DFT results

Compound	Space group	Case	Functional	Remark	Highest Γ-point phonon frequency [1/cm]	measured
InPd	No. 194	at the lattice parameters of InCu	GGA-PBEsol	without LO-TO splitting	360	-
C54 TiSi2	No. 70	uniaxial strain ε = +2.4% along [100]	GGA-PBEsol	without LO-TO splitting	435	-
YCuPdIn	No. 216	-	HSE06	without LO-TO splitting	177	-
coloradoite (HgTe)	-	uniaxial strain ε = +2% along [111]	SG4	without LO-TO splitting	108	HgTe (zinc blende, F-43m): highest zone-centre phonon = 116 cm⁻¹ (film, 1.5 K, resonant Raman scattering)
BaAu2SiTe3Se	No. 1	uniaxial strain ε = +0.8% along [100]	GGA-PBEsol	without LO-TO splitting	374	-
In5Al2P4As3	R3m	+0.8% biaxial strain in the (0001) plane	HSE06	without LO-TO splitting	438	-
RbOsF6	No. 166	at the lattice parameters of CsOsF6	GGA-PBEsol	without LO-TO splitting	659	-
InAlAsSb	No. 25	under uniaxial strain of +2.4% in the [010] direction, other dimensions fixed	GGA-PBEsol	without LO-TO splitting	321	-
Mg2C3	No. 12	(100)-plane biaxial strain: +3%	WC	without LO-TO splitting	1717	-
orthorhombic YInO3	-	(001)-plane biaxial strain: +3%	HSE06	without LO-TO splitting	617	unstrained YInO3 (P63cm): highest zone-centre phonon = 611 cm⁻¹ (powder, 295 K, Raman)
Ba2Ag2SeTeF2	No. 99	(100)-plane biaxial strain: -1.5%	GGA-PBEsol	without LO-TO splitting	256	-
Ti2CdN	No. 63	-	PET-OMat-S (machine-learned potential)	without LO-TO splitting	589	-
HBr phase III	-	under 1 GPa pressure	vdW-DF-cx	without LO-TO splitting	1819	-
GeSnC3	No. 166	-	rVV10	without LO-TO splitting	1058	-
Se	R-3	-	r2SCAN+D3(BJ)	without LO-TO splitting	246	Se (trigonal, P3121): highest zone-centre phonon = 29.5 meV, or 238 cm⁻¹ (A1 mode, Raman)
W5Cr	No. 123	at the lattice parameters of V5Cr	r²SCAN	without LO-TO splitting	380	-
Hg2SbI2	No. 2	-	HSE06+D3(BJ)	without LO-TO splitting	185	-
CdHg2BeTe4	I-4	-	r²SCAN	without LO-TO splitting	412	-
MgCd2ZnSe4	No. 6	under 0.5 GPa pressure	r²SCAN	without LO-TO splitting	282	-
Sr3Ag2Mg2P4	No. 164	+2% (10-10) biaxial strain, out-of-plane dimension fixed	r²SCAN	without LO-TO splitting	333	-
Cd3Zn3SeTe5	No. 156	-	PET-MAD-S 1.6+D3(BJ) (machine-learned potential)	without LO-TO splitting	221	-
MgHg4Se4Te	No. 119	+3.6% (001) biaxial strain, out-of-plane dimension fixed	GGA-PBEsol	without LO-TO splitting	244	-
Cs3FBr2	No. 164	-	r²SCAN	without LO-TO splitting	158	-
NaAgSe	No. 194	-	LDA	without LO-TO splitting	201	-
In4N2PSb	No. 156	(0001)-plane biaxial strain: -3%	GAM	without LO-TO splitting	466	-
MgSnCu3Ag	R3m	-	r²SCAN	without LO-TO splitting	291	-
CsGaS2-mC16	C2/c	-	GGA-PBEsol	without LO-TO splitting	383	-
K6Hg3O	No. 12	under 1 GPa pressure	r²SCAN	without LO-TO splitting	302	-
Pb2Zn2Se3Te	No. 8	-	r²SCAN	without LO-TO splitting	204	-
YRu2Ga3	No. 191	-	PET-MAD-S 1.6 (machine-learned potential)	without LO-TO splitting	283	-
In4Sb3Bi	No. 215	-	AM05	without LO-TO splitting	165	-
Rb2YbCl4	No. 139	-	GGA-PBEsol	without LO-TO splitting	261	-